Ca2 O4 Ru1 (Cmce), at p = 8 GPa by MACE-MPA-0 (machine-learned potential) → volume 12.1 Å³ per atom [experimental value: Ca2 O4 Ru1 (Pbca) at ambient pressure: volume 12.69 Å³/atom (diffraction)]
ordered InP<sub>0.25</sub>As<sub>0.5</sub>Sb<sub>0.25</sub> (P-4m2) by r²SCAN0 → calculated smallest direct gap 1.119 eV
C4 Fe3 Mn1 (Pmm2), using the MnFe<sub>3</sub>B<sub>4</sub> cell parameters by DFT-PBEsol (remark: doubtful: a control may not isolate what it is meant to, or may not be quite as described) → mean distance to the nearest neighbour 1.877 Å, mean distance from the C site to its 2 nearest neighbours 1.885 Å
Cu1 K4 Rb1 Sb2 (R-3m) by DFT-HSE06 → lattice constant a 5.988 Å, lattice constant c 28.51 Å, density 3.089 g/cm³, mean distance to the nearest neighbour 3.187 Å
UPd5Al2 (I4/mmm), +1.5% biaxial strain in the (110) plane by PBEsol+SOC → net moment 0.22 μB per atom
Cu4 Sc3 (I4/mmm) by BLYP (remark: doubtful: it includes the strain energy of another functional's geometry) → energy of formation -0.23 eV per atom
CuMoO<sub>4</sub>-III, under biaxial strain of -1% in the (001) plane by DFT-PBEsol → density of states within about 0.4 eV of the Fermi level 0.330 states/eV per atom, largest spin moment on one atom 0.000 μB
AgBC4N4 (P-43m), -1.6% uniaxial strain along [001] by DFT (LDA) → mean electron mass 2.89 electron masses
Ba2 Mn3 O5 (Immm) by SevenNet-0 (machine-learned potential) (remark: without LO-TO splitting) → top optical phonon 446 cm⁻¹
Te2SeSO8 (Cm), -1.6% uniaxial strain along [100] by DFT-PBEsol (remark: doubtful) → hole mass (harmonic mean over directions) 2.632 m_e
TiRhP (Pnma) by DFT-PBEsol → lowest optical phonon at the zone centre (negative if imaginary) 106.3 cm⁻¹
Mn2 Mo1 N1 (P-6m2) by N12 → energy of formation -0.15 eV per atom
GdAsO4 (I41/a) by DFT-PBEsol → volume 11.9 Å³ per atom
zavaritskite (BiOF) by DFT-PBEsol (remark: without LO-TO splitting) → top optical phonon 464 cm⁻¹
Co5 Ni4 (I4/mmm) by DFT-PBEsol → density of states within about 0.2 eV of the Fermi level 1.136 states/eV per atom, spin polarisation near the Fermi level -72.40 %, largest spin moment on one atom 1.658 μB
Pd8 Pt4 Sc1 Zr3 (I4/mmm) by PET-OMat-S (machine-learned potential) → shear modulus (Hill average) 83.58 GPa, Young's modulus (Hill average) 216.7 GPa, elastic constant C11 258.8 GPa, elastic constant C12 146.5 GPa, elastic constant C13 132.7 GPa, elastic constant C33 255.3 GPa